Within HSE, KAuSe2 (P4/mbm) is found to have a calculated bandgap of 1.77 eV. Ga3NPSb (P3m1) (at p = 2 GPa) was studied in LDA, where its calculated bandgap equals 0.00 eV. Within HSE12s, antiperovskite La3SnN is found to have a calculated bandgap of 0.00 eV. Within HSE, ScTiRh (P4/nmm) is found to have a calculated bandgap of 0.00 eV. MgMnNi4Au2N2 (I4/mmm) (-1% biaxial strain in the (100) plane) was studied in vdW-DF-cx (remark: not the ground state), where its calculated bandgap equals 0.00 eV. Y4SbP2Se (P2/m) (on the lattice of Y4AsP2Se) was studied in GGA-PBEsol, where its calculated bandgap equals 0.00 eV. Within HSE, RbNaZnO2 (I4mm) is found to have a calculated bandgap of 3.10 eV. Cd2SeTe (I-42d) (at 2 GPa) was studied in RS-DDH, where its calculated bandgap equals 1.54 eV. Within LDA, Cs2ZnO2 (I4/mmm) is found to have a calculated bandgap of 2.13 eV. Within HSE, cotunnite-type CaCl2 is found to have a calculated bandgap of 6.67 eV. When CaCl2 (Pnnm) is measured, the band gap is 10.5 eV (single crystal, XPS and quantum yield). AlSb (F-43m) was studied in DD-RSH-CAM, where its calculated bandgap equals 1.77 eV. In experiments on it, the band gap is 1.6 eV (zincblende, 0 K). LuAlO3 (R32) was studied in DD-PBE0, where its calculated bandgap equals 6.97 eV. Within HSE, BAl4As4Sb (I-4m2) (applied [100]–[001] shear of +4.5%) is found to have a calculated bandgap of 0.96 eV. SiC (Ama2) was studied in r²SCAN, where its calculated bandgap equals 0.00 eV. Experimentally, SiC (6H, P63mc) has a band gap of 3.03 eV. ordered AlAs0.6Sb0.4 (Imm2) was studied in BEEF-vdW, where its calculated bandgap equals 0.94 eV. Within HSE12s, AgCoP (F-43m) (with the lattice vectors of RhCoP) is found to have a calculated bandgap of 0.00 eV. Within HSE, BSi2As (I-42d) (-0.75% biaxial strain in the (001) plane) is found to have a calculated bandgap of 0.64 eV. Within evGW0@PBEsol, ordered Sc0.25Al0.75N (P3m1) is found to have a calculated bandgap of 4.69 eV. Within HISS, ordered Ge0.4Si0.6 (R3m) is found to have a calculated bandgap of 1.34 eV. wurtzite ZnTe (P6_3mc) was studied in HISS, where its calculated bandgap equals 2.64 eV. In the lab, ZnTe (P63mc) shows a band gap of 2.3 eV (nanostructure, micro-photoluminescence of single nanowires at room temperature). SrCaPtAu (F-43m) was studied in SG4, where its calculated bandgap equals 0.00 eV. NaSr2AgCl6 (R3) was studied in HSE, where its calculated bandgap equals 5.06 eV. Within LDA, Cu2CdPbS2Se2 (C2) (applied [010]–[100] shear of +1.2%) is found to have a calculated bandgap of 0.00 eV. Within r2SCAN+SOC, Zr4AuGe (I422) is found to have a calculated bandgap of 0.00 eV.